[DFT-PBE] B2 TiNi (Pm-3m): volume = 13.6 Å³/atom; vs observed: TiNi (P21/m): volume = 13.69 Å³/atom (diffraction)
[PBE+D3] Hg3Bi2S2Cl8 (C2/m, No. 12): mean electron effective mass = 1.42 m_e
[rSCAN] SiGe (Pmma, No. 51), (010) biaxial strain, ε = -3% (remark: without LO-TO splitting): highest zone-center phonon frequency = 524 cm-1; vs observed: Si0.5Ge0.5 (diamond-type random alloy, Fd-3m): highest zone-centre phonon = 490 cm⁻¹ (film, 300 K, Raman scattering)
[DFT-PBEsol] PdCuAuAl (F-43m), at 5 GPa: volume = 14.1 Å³/atom
[DFT (LDA)] Ge3SiC2 (P3m1), at 3 GPa: volume = 13.9 Å³/atom
[HSE06@PBE] Na3PS4 (P-42_1c, No. 114), at 3 GPa: theoretical smallest direct gap = 3.078 eV; vs observed: Na3PS4 (P-421c) at ambient pressure: band gap = 4.05 eV (powder, UV-vis diffuse reflectance)
[LDA+U] thortveitite-type Mn2P2O7: net magnetic moment = 0.91 μB/atom
[DFT-PBE] Al3As2Sb (P3m1, No. 156), (11-20) biaxial strain, ε = -4.5%: energy relative to the unstrained cell = 42.43 meV/atom, mean in-plane stress, positive in tension = -5.966 GPa
[DFT-r2SCAN] Y2CrNiO6 (P21/c): net magnetic moment = 0.40 μB/atom
[DFT-PBE] Mg2PBr (P3m1), -1.2% biaxial strain in the (0001) plane: lowest optical phonon at the zone centre (negative if imaginary) = 68.37 cm⁻¹
[rev-vdW-DF2] ZrAg (Pm-3m, No. 221): density of states within about 0.2 eV of the Fermi level = 1.480 states/eV per atom, mean Fermi velocity = 2.964 10⁵ m/s
[DFT-PBEsol] ScCu2 (I4/mmm, No. 139) (remark: without LO-TO splitting): highest zone-center phonon frequency = 266 cm-1
[DFT-HSE06] TiSi3O8 (I-42d, No. 122), ordered, space group I212121: theoretical band gap = 6.01 eV
[DFT-PBE] Sb2FeAlO6 (C2/m, No. 12) (remark: doubtful): net magnetic moment = 0.24 μB/atom
[DFT-r2SCAN] Pb2Ga2S5 (P-3m1, No. 164) (remark: doubtful: it includes the strain energy of another functional's geometry): formation energy = -0.57 eV/atom
[optB88-vdW] Hf2WTiO8 (Cmm2, No. 35): density of states within about 0.4 eV of the Fermi level = 0.348 states/eV per atom, spin polarisation near the Fermi level = 59.10 %, largest spin moment on one atom = 1.048 μB
[PBE+D3(BJ)] Sc2Se2Te (R3m, No. 160), (0001) biaxial strain, ε = -0.5%: volume = 24.5 Å³/atom
[rev-vdW-DF2] beta-SnSe, uniaxially strained by -2% along [100]: energy relative to the unstrained cell = 2.051 meV/atom, uniaxial stress, positive in tension = -1.206 GPa
[DFT-PBE] NbCu2 (P6_422, No. 181), at 4.5 GPa: change in volume = -2.380 %
[DFT-PBEsol] InGaO3 (Cm), +1% uniaxial strain along [010]: mean electron effective mass = 0.18 m_e
[PBE+D3(BJ)] Zn2PI (P3m1, No. 156) (remark: without LO-TO splitting): highest zone-center phonon frequency = 351 cm-1
[DFT-PBE] Ge3Si7 (Cm, No. 8), under uniaxial strain of -2.4% in the [010] direction, other dimensions fixed: mean distance to the nearest neighbour = 2.371 Å, shortest distance from Ge to its first shell of neighbours = 2.396 Å, longest distance from Ge to its first shell of neighbours = 2.434 Å
[vdW-DF] LiCaN (Pnma, No. 62), (001) biaxial strain, ε = -2%: volume = 14.5 Å³/atom
[DFT-PBEsol] Ru2NiGe2Si (P3m1, No. 156), at 6 GPa: lattice constant a = 4.133 Å, lattice constant c = 5.115 Å, density = 9.526 g/cm³, mean distance to the nearest neighbour = 2.483 Å, shortest distance from Ge to its first shell of neighbours = 2.464 Å, longest distance from Ge to its first shell of neighbours = 2.982 Å